PET-OMat-S+D3(BJ) (machine-learned potential) run on GaSCl (space group P21/m) finished: volume = 24.1 Å³/atom
SevenNet-l3i5 (machine-learned potential) run on Cs3RbNa2P2 (space group P3m1) finished: volume = 37.8 Å³/atom
r²SCAN run on AlGe2Sb (space group I-42d), under biaxial strain of +0.8% in the (001) plane finished: volume = 26.7 Å³/atom
PBEsol run on AgHg2AlSe4 (space group I-42m) finished: volume = 26.4 Å³/atom
r²SCAN run on Ta2Pd (space group Fmmm) finished: volume = 16.7 Å³/atom
MS1 run on TaNb2 (space group Cmmm) finished: volume = 17.8 Å³/atom
PET-OMat-S (machine-learned potential) run on Cd5Sn3Se8 (space group R-3m), -3% biaxial strain in the (0001) plane finished: volume = 24.6 Å³/atom
r²SCAN run on CaPtN (space group P42/mmc) finished: volume = 16.8 Å³/atom
r2SCAN+D3(BJ) run on ZrTiN2 (space group Pmma) finished: volume = 10.8 Å³/atom
GFN1-xTB (tight binding) run on CGe4Si (space group P3m1) finished: volume = 20.4 Å³/atom
HISS run on CsRbHOCl (space group P1), under biaxial strain of -0.75% in the (001) plane finished: volume = 27.6 Å³/atom
HSE06 run on RhNiCuAl3 (space group Amm2) finished: volume = 13.1 Å³/atom
r2SCAN+D3(BJ) run on Mg2WAu3 (space group P4/mmm) finished: volume = 16.5 Å³/atom
GFN1-xTB (tight binding) run on Si5C3Ge2 (space group I-4m2), under biaxial strain of -0.8% in the (001) plane finished: volume = 15.0 Å³/atom
MS1 run on VRh3 (space group Pm-3m), uniaxial strain ε = +2.4% along [001] finished: volume = 13.5 Å³/atom; vs observed: unstrained VRh3 (Pm-3m): volume = 13.55 Å³/atom (diffraction)
MEAM (force field) run on VNi (space group P21/m), uniaxial strain ε = -1.6% along [010] finished: volume = 12.4 Å³/atom
HSE12s+SOC run on PbSi3CGe3 (space group R3m) finished: volume = 20.4 Å³/atom
PET-OMAD-S (machine-learned potential) run on B2Al4Sb5As (space group P3m1) finished: volume = 24.1 Å³/atom
r²SCAN run on TiWSi (space group I4mm) finished: volume = 14.9 Å³/atom
LDA run on CuAgCdSiSe2Te2 (space group P1) finished: volume = 25.3 Å³/atom
SOGGA run on Ti6TaAlC4 (space group P-6m2) finished: volume = 12.5 Å³/atom
BEEF-vdW run on AgNi2AlO4 (space group I-42m) finished: volume = 12.3 Å³/atom
HSE06 run on Ta2Ni4Al5Ge (space group I4/mmm) finished: volume = 13.4 Å³/atom
PET-OMAD-S (machine-learned potential) run on BeZn2STeSe (space group C2) finished: volume = 21.1 Å³/atom